Calculated properties

Formula & Symmetry & Functional & Remark & Volume [Å³ per atom] & experiment \\
\hline
SnSi3CGe3 & Cm, no. 8 & PBE & - & 20.2 & - \\
BaHfZn2 & P4/mmm, no. 123 & PBE & - & 23.9 & - \\
α-germanium monoselenide & - & LDA & - & 21.8 & volume 22.57 Å³/atom (diffraction) \\
L12 Ni3Ga & - & MACE-MPA-0 (machine-learned potential) & - & 11.5 & - \\
HfZrTiWSi8 & P2, no. 3 & PBE & - & 15.1 & - \\
CuAu-ordered InGaSb2 & P-4m2 & LDA & - & 30.9 & - \\
Cs2PdF6 & Fm-3m, no. 225 & PET-MAD-S 1.6 (machine-learned potential) & - & 20.3 & volume 20.25 Å³/atom (diffraction) \\
antimony monophosphide (SbP) & P21, no. 4 & PBE+D3(BJ) & - & 22.9 & - \\
Ba4Zr2HfPbO12 & I4/mmm, no. 139 & r2SCAN & - & 15.0 & - \\
Ti3C2N & Immm, no. 71 & PBEsol & - & 9.7 & - \\
ordered Al0.625In0.375P0.5As0.5 & P1, no. 1 & PET-OMAD-S+D3(BJ) (machine-learned potential) & - & 22.7 & - \\
GaNbS2Se2 & Pm, no. 6 & r2SCAN+D3(BJ) & - & 22.5 & - \\
elemental iron (Fe) & Fm-3m, no. 225 & PBEsol & doubtful & 9.8 & Fe (Im-3m): volume 11.78 Å³/atom (298 K, diffraction) \\
ordered GaP0.5Sb0.5 & C2, no. 5 & r2SCAN & - & 24.3 & - \\
ordered NaZn0.75Hg0.25As & I-42m, no. 121 & PET-OMat-S (machine-learned potential) & - & 21.9 & - \\
ordered In0.5Al0.5As & P3m1, no. 156 & PBEsol & - & 25.4 & - \\
CdSiBi2 & I-42d & PBEsol & - & 33.0 & - \\
ordered Hf0.5Zr0.5O2 & Pmmn, no. 59 & PET-MAD-S 1.6 (machine-learned potential) & - & 11.2 & - \\
MgZn2O3 & Cm, no. 8 & r2SCAN & - & 11.8 & - \\
ZrSi2N4 & I-42d, no. 122 & PET-MAD-S 1.6 (machine-learned potential) & - & 10.5 & - \\
PbCaZrTiO6 & I-4, no. 82 & LDA & - & 12.2 & - \\
delta-WN & P-6m2 & r2SCAN & - & 10.2 & volume 10.23 Å³/atom (diffraction) \\
L10 PdAu & - & PBEsol & - & 15.7 & - \\
In2CO & R3m, no. 160 & SevenNet-l3i5 (machine-learned potential) & - & 17.0 & - \\